First-principles data

YScAlN₃ in P3m1, No. 156, [11̄00] axis strained uniaxially by +2.4% by PET-OMAD-S (machine-learned potential) (remark: without LO-TO splitting) => ω_max(Γ) 671 cm⁻¹
MoTe₂, 2D sheet, +1.2% uniaxial strain along the shortest lattice vector by MACE-MPA-0 (machine-learned potential) (remark: without LO-TO splitting) => ω_max(Γ) 268 cm⁻¹
HgSnSTe in P4/mmm, No. 123 by PBE (remark: without LO-TO splitting) => ω_max(Γ) 120 cm⁻¹
ordered BaCd₀.₅Hg₀.₅Se₂ in Pmn2₁, No. 31 by MACE-MPA-0 (machine-learned potential) (remark: without LO-TO splitting) => ω_max(Γ) 190 cm⁻¹
Fe₄Ni in I4/mmm, No. 139 by MEAM (force field) (remark: without LO-TO splitting) => ω_max(Γ) 276 cm⁻¹
NaCdP in P63mc by BLYP (remark: without LO-TO splitting) => ω_max(Γ) 247 cm⁻¹
ZrCl₄ in P2/c, No. 13, [010] axis strained uniaxially by -4.5% by PBE+D3(BJ) (remark: without LO-TO splitting) => ω_max(Γ) 397 cm⁻¹
Cd2SiO4 in Pbam by PBE (remark: without LO-TO splitting) => ω_max(Γ) 734 cm⁻¹
fluorite-type NiSi₂, applied [001]–[110] shear of +5.4% by PET-OMat-S (machine-learned potential) (remark: without LO-TO splitting) => ω_max(Γ) 318 cm⁻¹
Mo2CrN3 in R-3 by MACE-MPA-0 (machine-learned potential) (remark: without LO-TO splitting) => ω_max(Γ) 626 cm⁻¹
B2 MgAg in Pm3̄m, No. 221, ε_biax = +0.75% in the (111) plane by vdW-DF-C09 (remark: without LO-TO splitting) => ω_max(Γ) 232 cm⁻¹
zinc-blende ZnS in F-43m by PET-MAD-S 1.6 (machine-learned potential) (remark: without LO-TO splitting) => ω_max(Γ) 277 cm⁻¹; vs measured: highest zone-centre phonon = 278 cm⁻¹ (at 16 K, by Raman scattering)
tetragonal HfO₂, ε_biax = -2% in the (110) plane by PBE (remark: without LO-TO splitting) => ω_max(Γ) 676 cm⁻¹; vs measured: unstrained HfO2 (P21/c): highest zone-centre phonon = 773 cm⁻¹ (Raman scattering)
TiTeO₄ in Cmmm, No. 65 by SevenNet-l3i5 (machine-learned potential) (remark: without LO-TO splitting) => ω_max(Γ) 626 cm⁻¹
2H-AlCuO₂ in P6₃/mmc, No. 194 by PBEsol (remark: without LO-TO splitting) => ω_max(Γ) 835 cm⁻¹; vs measured: AlCuO2 (delafossite, R-3m): highest zone-centre phonon = 767 cm⁻¹ (powder, Raman spectroscopy)
purple plague (AuAl₂), [001] axis strained uniaxially by +0.8% by EAM (force field) (remark: without LO-TO splitting) => ω_max(Γ) 194 cm⁻¹
CuPbBi₂ in P4/mmm, No. 123 by PET-OMat-S (machine-learned potential) (remark: without LO-TO splitting) => ω_max(Γ) 88 cm⁻¹
Ga₃SbAs₂ in P3m1, No. 156 by PBE (remark: without LO-TO splitting) => ω_max(Γ) 246 cm⁻¹
SnSe, 2D sheet by rSCAN (remark: without LO-TO splitting) => ω_max(Γ) 236 cm⁻¹
CuZn₃Sn₂ in Pmm2, No. 25 by SevenNet-0 (machine-learned potential) (remark: doubtful: it relaxed to a cell whose proportions differ from the given one's by over 8%; without LO-TO splitting) => ω_max(Γ) 203 cm⁻¹
HfSiO₄ in F4̄3m, No. 216, lattice parameters set to TiSiO₄ values by PBEsol (remark: without LO-TO splitting) => ω_max(Γ) 1251 cm⁻¹; vs measured: unstrained HfSiO4 (I41/amd): highest zone-centre phonon = 1018 cm⁻¹ (Raman spectroscopy)
L10 PtZn in P4/mmm, No. 123, -3.6% (001) biaxial strain, out-of-plane dimension fixed by PBE (remark: without LO-TO splitting) => ω_max(Γ) 230 cm⁻¹
In3GaAl2Sb6 in P-4m2, +2% biaxial strain in the (001) plane, other dimensions held by PBEsol (remark: without LO-TO splitting) => ω_max(Γ) 297 cm⁻¹
WSe₂, 2D sheet, in-plane ε_xx = ε_yy = +2% by GFN1-xTB (tight binding) (remark: without LO-TO splitting) => ω_max(Γ) 302 cm⁻¹
Al₂InGa₃N₃P₃ in P31m, No. 157 by MACE-MPA-0 (machine-learned potential) (remark: without LO-TO splitting) => ω_max(Γ) 465 cm⁻¹
TiTaSi₂ in Pmm2, No. 25 by LDA (remark: without LO-TO splitting) => ω_max(Γ) 428 cm⁻¹
ScAlO₃ in R3c, No. 161 by MACE-MPA-0 (machine-learned potential) (remark: without LO-TO splitting) => ω_max(Γ) 694 cm⁻¹
ordered W₀.₂₅Mo₀.₇₅S₁.₂₅Se₀.₇₅ in Pm, No. 6, [010] axis strained uniaxially by +2% by PBE+D3(BJ) (remark: without LO-TO splitting) => ω_max(Γ) 435 cm⁻¹
WS₂ in P6₃/mmc, No. 194, ε_biax = +1.5% in the (0001) plane by PBE+D3(BJ) (remark: without LO-TO splitting) => ω_max(Γ) 431 cm⁻¹; vs measured: unstrained WS2 (P63/mmc): highest zone-centre phonon = 438.3 cm⁻¹ (powder, 300 K, infrared reflectance)
Sr₂BiTaO₆ in Amm2, No. 38 by MACE-MPA-0 (machine-learned potential) (remark: without LO-TO splitting) => ω_max(Γ) 827 cm⁻¹
Fe2CoPd2Ni3 in C2/m by SevenNet-0 (machine-learned potential) (remark: without LO-TO splitting) => ω_max(Γ) 259 cm⁻¹
PdAuSn₈ in C222, No. 21 by PET-MAD-S 1.6 (machine-learned potential) (remark: without LO-TO splitting) => ω_max(Γ) 141 cm⁻¹